We ran PBEsol on InTaO₄ (indium tantalum oxide) in Cmcm, no. 63 (-2.4% (001) biaxial strain) and found that its mean electron mass is 0.56 m_e.

We ran r2SCAN+D3(BJ) on C2H5N11O2 in P-1 (at 3 GPa) (remark: doubtful) and found that its mean electron mass is 6.99 m_e.

As measured, InGaP2 (alloy, F-43m) has an electron mass of 0.092 m_e (film, optically detected cyclotron resonance). When InGaP2 in P3m1 (-1.5% biaxial strain in the (0001) plane) is calculated with HSE06, the mean electron mass is 0.19 m_e.

We ran PBEsol on Cs₃AgGe₄ (cesium silver germanide) in Pmmn, no. 59 and found that its mean electron mass is 0.76 m_e.

We ran PBEsol on CaPb₂Hf₃O₉ (calcium lead hafnium oxide) in Cmmm, no. 65 (1.5 GPa) and found that its mean electron mass is 0.55 m_e.

We ran rev-vdW-DF2 on Sn2GeS6 in R-3 and found that its mean electron mass is 0.39 m_e.

We ran LDA on C₂As₂F₁₂N₂Te₄ in P2₁/c, no. 14 (8 GPa) and found that its mean electron mass is 0.63 m_e.

We ran rVV10 on C₂N₂Se₃ in Pnma, no. 62 and found that its mean electron mass is 0.70 m_e.

When C₂₈H₁₄O₆ in P2₁/c, no. 14 is calculated with LDA, the mean electron mass is 2.55 m_e.

We ran PBEsol on CsLuCdTe3 in Cmcm (remark: doubtful) and found that its mean electron mass is 0.37 m_e.

When Li2ZnGeSe4 in Pmn21 is calculated with r²SCAN, the mean electron mass is 0.24 m_e.

We ran optB88-vdW on Ga₂STe₂ in Imm2, no. 44 ((100)-plane biaxial strain: +1.5%, cell clamped out of plane) and found that its mean electron mass is 0.17 m_e.

We ran LAK on Mg₆SnO₈ (magnesium tin oxide) in Fm-3m, no. 225 and found that its mean electron mass is 0.36 m_e.

We ran r²SCAN on Ba2CdGe2O7 in P-421m and found that its mean electron mass is 0.39 m_e.

When CaBi₂TiO₆ (calcium bismuth titanium oxide) in R3, no. 146 is calculated with HSE06, the mean electron mass is 0.87 m_e.

We ran TASK on Bi2VAsO8 in I-4 and found that its mean electron mass is 2.39 m_e.

We ran PBEsol on a sheet of GeBiSbS₄ and found that its mean electron mass is 0.15 m_e.

We ran r2SCAN+D3(BJ) on C₂H₆Cd in P2₁/c, no. 14 (2 GPa) (remark: doubtful) and found that its mean electron mass is 0.70 m_e.

We ran rVV10 on C₄H₄N₂O₃ in P-1, no. 2 (remark: doubtful) and found that its mean electron mass is 2.44 m_e.

When C₅H₁₁NO₂ in P2₁/c, no. 14 (2 GPa) is calculated with HSE06+D3(BJ), the mean electron mass is 3.10 m_e.

When GaBN₂ in Aem2, no. 39 (1 GPa) is calculated with LDA, the mean electron mass is 0.69 m_e.

When C12O12Ru4S4 in I-43m is calculated with rVV10 (remark: doubtful), the mean electron mass is 3.76 m_e.

When trippkeite (CuAs₂O₄) is calculated with rev-vdW-DF2 (remark: doubtful), the mean electron mass is 2.22 m_e.

When cubic perovskite AgTaO₃ is calculated with mBJ+SOC (remark: doubtful), the mean electron mass is 0.59 m_e.

When PbZrO3 in P21/m (-1.2% uniaxial strain along [010]) is calculated with r²SCAN (remark: doubtful), the mean electron mass is 0.61 m_e.

When Hf2ZrTiO8 in C2/m is calculated with PBEsol (remark: doubtful), the mean electron mass is 1.05 m_e.

When Rb₃Nb₂S₁₁ (rubidium niobium sulfide) in C2/c, no. 15 (in the K₃Nb₂S₁₁ lattice) is calculated with r²SCAN (remark: doubtful: the differences between the cells may be largely numerical noise or rounding), the mean electron mass is 3.54 m_e.

When AgCdAlTe₃ (silver cadmium aluminum telluride) in Cm, no. 8 is calculated with PBEsol, the mean electron mass is 0.08 m_e.

When C₆H₈B₂Se₄ in P-1, no. 2 is calculated with r2SCAN+D3(BJ), the mean electron mass is 2.10 m_e.

As measured, MoSe2 (P63/mmc) has an electron mass of 0.8 m_e (monolayer). We ran r2SCAN+rVV10 on MoSe₂ (molybdenum selenide) in P-6m2, no. 187 (4 GPa) and found that its mean electron mass is 0.52 m_e.

When C₃H₇PO₂ in P-1, no. 2 (2 GPa) is calculated with LDA (remark: doubtful), the mean electron mass is 4.08 m_e.

When Fr₂ZrH₆ (francium zirconium hydride) in P-3m1, no. 164 is calculated with r²SCAN (remark: doubtful), the mean electron mass is 1.39 m_e.